Simulation summary

crystal	symmetry	functional	remark	result	measured
GeNi	P6₃/mmc, #194	PET-OMat-S (machine-learned potential)	-	lowest zone-center optical phonon frequency (negative if imaginary) 162.4 1/cm	-
AlAuIn₂O₆	P1̄, #2	r²SCAN	doubtful	CBM effective mass 2.03 m0	-
ordered NaInSe₀.₅Te₁.₅	C2, #5	optPBE-vdW	-	B0 21 GPa	-
AgCuIr₂	P4/mmm, #123	r²SCAN	-	phonon-limited basal-plane resistivity at 300 K 19.65 micro-ohm cm; phonon-limited resistivity along the c axis at 300 K 45.70 micro-ohm cm; electron-phonon interaction constant lambda 0.862; electron mean free path at 300 K 2.700 nm	-
zinc-blende MnO	-	HISS	-	magnetization M 2.50 μB per atom	-
O₄SnZn₂	I4̄2d, #122	HSE	-	highest Γ-point phonon frequency of the simulation cell 711.3 1/cm	-
HfIr3	Pm-3m	LDA	-	volume 14.9 A^3/atom	volume 15.13 Å³/atom (diffraction)
half-Heusler AsIrZr	-	r²SCAN	without LO-TO splitting	maximum zone-center phonon frequency (no LO-TO splitting) 221 1/cm	-